1. NiAs-type CrSb [P63/mmc]: CHGNet 0.3.0 (machine-learned potential) V/N 20.0 Å^3/atom [measured: volume 19.88 Å³/atom (diffraction)]
2. GeSnSiN4 [I212121]: PBEsol V/N 11.8 Å^3/atom
3. K5AuSb2 [R-3m]: PET-OMat-S (machine-learned potential) V/N 38.0 Å^3/atom
4. α-GaF3: PBEsol V/N 11.8 Å^3/atom [measured: volume 11.77 Å³/atom (293 K, diffraction)]
5. trigonal InGaP2 (indium gallium phosphide) [#156]: PBE V/N 23.6 Å^3/atom
6. hexagonal intermetallic CaGa2 [#194]: PET-OMat-S (machine-learned potential) V/N 21.6 Å^3/atom
7. SiGeO4 [P63]: MACE-MPA-0+D3(BJ) (machine-learned potential) V/N 16.7 Å^3/atom
8. L12 FePd3: MACE-MPA-0 (machine-learned potential) V/N 14.8 Å^3/atom
9. spinel In2MgO4: r²SCAN+D4 V/N 12.7 Å^3/atom
10. cubic KNaTe (potassium sodium telluride) [#216]: SCAN V/N 38.9 Å^3/atom [measured: KNaTe (Pnma): volume 33.78 Å³/atom (diffraction)]
11. vacancy-ordered double perovskite SnCs2Cl6: PET-OMat-S (machine-learned potential) V/N 34.6 Å^3/atom [measured: volume 30.77 Å³/atom (diffraction)]
12. tetragonal Sn4Sr2PbBaO12 [#139]: PBE V/N 14.1 Å^3/atom
13. trigonal Si2CGe [#156]: PBEsol V/N 15.2 Å^3/atom
14. monoclinic ZrSe3 (zirconium selenide) [#11]: PBE+D3(BJ) V/N 23.0 Å^3/atom [measured: volume 23.74 Å³/atom (diffraction)]
15. orthorhombic BaTa2O6 (barium tantalum oxide) [#55]: SevenNet-l3i5+D3(BJ) (machine-learned potential) V/N 14.0 Å^3/atom
16. monoclinic Al2In2Se3S3 [#5]: PBEsol V/N 21.1 Å^3/atom
17. Al6SbP2As3 [P31m]: PBE V/N 23.6 Å^3/atom
18. monoclinic MgZnO2 (magnesium zinc oxide) [#8]: PET-OMat-S (machine-learned potential) V/N 12.3 Å^3/atom
19. awaruite (FeNi3): PBEsol V/N 10.6 Å^3/atom [measured: volume 11.14 Å³/atom (diffraction)]
20. δ-WN [P-6m2]: PBEsol V/N 10.1 Å^3/atom [measured: volume 10.23 Å³/atom (diffraction)]
21. monoclinic Li4Au2GaP (lithium gold gallium phosphide) [#8]: PBEsol V/N 14.1 Å^3/atom
22. chalcopyrite AlCuSe2: r²SCAN+D3(BJ)-ATM V/N 21.4 Å^3/atom [measured: volume 21.54 Å³/atom (diffraction)]
23. Bi4Sb4Te5Se7 [P2/m]: PBE+D3(BJ) V/N 29.3 Å^3/atom
24. ZB InP: PBEsol+D3 V/N 24.8 Å^3/atom [measured: volume 25.41 Å³/atom (diffraction)]